zero-dimensional perovskite Cs4PbBr6 [R-3c]
functional: PBEsol, harmonic, on the crystal relaxed again in that
remark: without LO-TO splitting
maximum zone-center phonon frequency (no LO-TO splitting): 122 cm-1
experiment: Cs4PbBr6 (R-3c): highest zone-centre phonon = 126 cm⁻¹ (film, Raman spectroscopy)

c-boron phosphide
functional: BLYP
remark: without LO-TO splitting
maximum zone-center phonon frequency (no LO-TO splitting): 775 cm-1
experiment: highest zone-centre phonon = 794 cm⁻¹ (zinc blende, 300 K, Raman scattering)

NiWO4 [P2/c]
functional: BEEF-vdW
remark: without LO-TO splitting
maximum zone-center phonon frequency (no LO-TO splitting): 824 cm-1
experiment: highest zone-centre phonon = 892 cm⁻¹ (monoclinic wolframite, single crystal, 300 K, polarized Raman scattering)

rock-salt europium(II) sulfide [No. 225]
functional: r2SCANh
remark: without LO-TO splitting
maximum zone-center phonon frequency (no LO-TO splitting): 179 cm-1
experiment: zone-centre TO phonon = 186.5 cm⁻¹ (cubic, 2 K, IR measurement)

rock-salt SnTe [Fm-3m]
functional: rVV10
remark: negative for an imaginary frequency, so the structure is unstable in this method; without LO-TO splitting
maximum zone-center phonon frequency (no LO-TO splitting): -53 cm-1
experiment: zone-centre TO phonon = 3.2 meV (rock salt, 4 K)

orthorhombic antimony sulfide
functional: AM05
remark: without LO-TO splitting
maximum zone-center phonon frequency (no LO-TO splitting): 332 cm-1

cubic cerium dioxide
functional: DFT (PBEsol)
remark: without LO-TO splitting
maximum zone-center phonon frequency (no LO-TO splitting): 434 cm-1
experiment: highest zone-centre phonon = 464 cm⁻¹ (cubic fluorite, ceramic, 300 K, Raman scattering)

rock-salt strontium oxide [No. 225]
functional: vdW-DF3-opt2
remark: without LO-TO splitting
maximum zone-center phonon frequency (no LO-TO splitting): 213 cm-1
experiment: highest zone-centre phonon = 224 cm⁻¹

powellite (calcium molybdate)
functional: LAK
remark: without LO-TO splitting
maximum zone-center phonon frequency (no LO-TO splitting): 886 cm-1
experiment: highest zone-centre phonon = 877 cm⁻¹ (Raman spectroscopy)

zinc aluminate spinel
functional: optB88-vdW
remark: without LO-TO splitting
maximum zone-center phonon frequency (no LO-TO splitting): 752 cm-1
experiment: highest zone-centre phonon = 758 cm⁻¹ (single crystal, Raman)

rhombohedral Sb2Te3 [R-3m]
functional: hybrid DFT (HSE06)
remark: without LO-TO splitting
maximum zone-center phonon frequency (no LO-TO splitting): 178 cm-1
experiment: highest zone-centre phonon = 165 cm⁻¹ (rhombohedral, Raman spectroscopy)

ilmenite nickel(II) titanate
functional: hybrid DFT (HSE06)
remark: without LO-TO splitting
maximum zone-center phonon frequency (no LO-TO splitting): 724 cm-1
experiment: highest zone-centre phonon = 705 cm⁻¹ (powder, Raman spectroscopy)